Within DFT-r2SCAN, InGaN2 (I-42d) is found to have a relative energy vs. the P-6m2 polymorph of -296.6 meV/atom.
Within DFT-PBE, CoNi2Ge6 (P-3m1) is found to have a ΔHf of -0.17 eV atom⁻¹.
rock-salt indium arsenide (Fm-3m) was studied in PBE+D3(BJ), where its electronic DOS in a window of about ±0.2 eV centered on the Fermi energy equals 0.604 states/eV per atom and its mean Fermi velocity ⟨vF⟩ equals 8.078 10⁵ m/s.
Within DFT-r2SCAN, ZrAg5Sn2 (Pmm2) (biaxial ε∥ = +1%, (100) plane) is found to have a maximum first-shell Sn–neighbour separation r_max of 3.439 Å and an εzz (z normal to the (100) plane) of -0.858 %.
Ni3GaBi (P-6m2) was studied in AM05 (remark: doubtful: it includes the strain energy of another functional's geometry), where its ΔHf equals 0.06 eV atom⁻¹.
cubic gallium arsenide (biaxial ε∥ = -1%, (110) plane) was studied in Tersoff (force field) (remark: without LO-TO splitting), where its highest Γ-point phonon frequency equals 356 cm-1. In experiments on unstrained GaAs (F-43m), the highest zone-centre phonon is 268.2 cm⁻¹ (far-infrared ellipsometry).
Within DFT (LDA), ZrTiSi4 (C2/m) (biaxial ε∥ = +0.5%, (010) plane) is found to have a calculated energy band gap of 0.00 eV.
AgCuO (Cmcm) (biaxial ε∥ = -3%, (100) plane) was studied in PBE+D3(BJ), where its CBM effective mass equals 2.88 m₀.
Within DFT-PBE, CsMnI3 (cesium manganese iodide) (P63/mmc) (biaxial ε∥ = +2%, (0001) plane) is found to have an average volume per atom of 43.8 Å³/atom. Experiment gives unstrained CsMnI3 (P63/mmc) a volume of 40.42 Å³/atom (diffraction).
AgGaS2 (R3m) was studied in WC, where its relative energy vs. the I-42d polymorph equals 128.5 meV/atom.
Within PBE+D3(BJ), Sr2Ga3Al5 (P2) is found to have a ΔHf of -0.31 eV atom⁻¹.
Within DFT (LDA), NbPtNi (Imm2) is found to have a bulk modulus K of 267 GPa.
Au3Pd5Sn8 (Pm) was studied in DFT-PBEsol, where its calculated energy band gap equals 0.00 eV.
NaLi2CuTiSe4 (P-42m) was studied in GLLB-SC, where its CBM effective mass equals 1.32 m₀.
Within PBE+D3(BJ), HfSnCl8 (P2) (uniaxial [100] strain of -3%) (remark: doubtful) is found to have a directionally averaged hole effective mass (harmonic mean) of 2.009 m₀.
Within rigid-ion Morse (force field), Cr3FeO6 (R3) ((0001)-plane biaxial strain: -3%, cell clamped out of plane) is found to have a strain energy of 32.41 meV/atom and an average in-plane stress (tensile positive) of -18.98 GPa.
Within DFT-HSE06, In4SbP3 (P-43m) is found to have a calculated smallest valence-to-conduction band gap at the same k-point of 0.704 eV.
CaAl2 (I4/mmm) was studied in AM05, where its electronic DOS in a window of about ±0.2 eV centered on the Fermi energy equals 0.460 states/eV per atom.
GeSi5N8 (Pm) (biaxial ε∥ = -1.5%, (001) plane) was studied in DFT-PBEsol (remark: doubtful), where its CBM effective mass equals 0.79 m₀.
MnTe (manganese telluride) (Fm-3m) was studied in DFT-HSE06 (remark: not the ground state), where its net magnetic moment μ equals 2.48 Bohr magnetons per atom.
Within MACE-MPA-0 (machine-learned potential), BaSnGe3O9 (P-6c2) (biaxial ε∥ = +1.2%, (10-10) plane) is found to have an average volume per atom of 16.0 Å³/atom. In the lab, unstrained BaSnGe3O9 (P-6c2) shows a volume of 15.04 Å³/atom (diffraction).
Within DFT-PBEsol, LaIr2Si2 (P4/nmm) (remark: doubtful) is found to have an electronic DOS in a window of about ±0.2 eV centered on the Fermi energy of 0.597 states/eV per atom.
HfPtS4 (P2/m) (-2.4% biaxial strain in the (100) plane) was studied in optB88-vdW, where its strain energy equals 11.60 meV/atom and its average in-plane stress (tensile positive) equals -3.766 GPa.
TiGeCSi (P3m1) was studied in PET-OMAD-S (machine-learned potential), where its ΔHf equals -0.01 eV atom⁻¹.
BiSb (bismuth antimonide) (P63/mmc) was studied in DFT-PBEsol, where its electronic DOS in a window of about ±0.2 eV centered on the Fermi energy equals 0.447 states/eV per atom, its mean Fermi velocity ⟨vF⟩ equals 7.404 10⁵ m/s and its relative energy vs. the P2/m polymorph equals 69.45 meV/atom.
SbAl3PAs3 (Pm) was studied in PET-OMAD-S (machine-learned potential), where its wavenumber of the lowest-lying optical phonon at the Brillouin zone centre (negative if imaginary) equals 56.17 cm-1.
CrSe2 (P-3m1) (+3% uniaxial strain along [11-20]) was studied in DFT (LDA), where its net magnetic moment μ equals 0.75 Bohr magnetons per atom.
AlNbAs2I2 (P2/m) was studied in r2SCAN+rVV10, where its electronic DOS in a window of about ±0.2 eV centered on the Fermi energy equals 0.538 states/eV per atom.
Within rSCAN, Al3P2As (P-3m1) is found to have a calculated energy band gap of 0.00 eV.
Sn4GeSi7 (Cm) (uniaxial [010] strain of -1%) was studied in DFT-r2SCAN, where its average volume per atom equals 24.7 Å³/atom.
Within vdW-DF-C09, Ta2O5 (Pmm2) is found to have a CBM effective mass of 0.55 m₀.
Within DFT-PBE, K3RbNa4Se4 (P-43m) is found to have a CBM effective mass of 0.28 m₀.